- face-centered cubic cobalt metal: r²SCAN bulk modulus K 212 GPa; vs expt.: bulk modulus 182 GPa (300 K)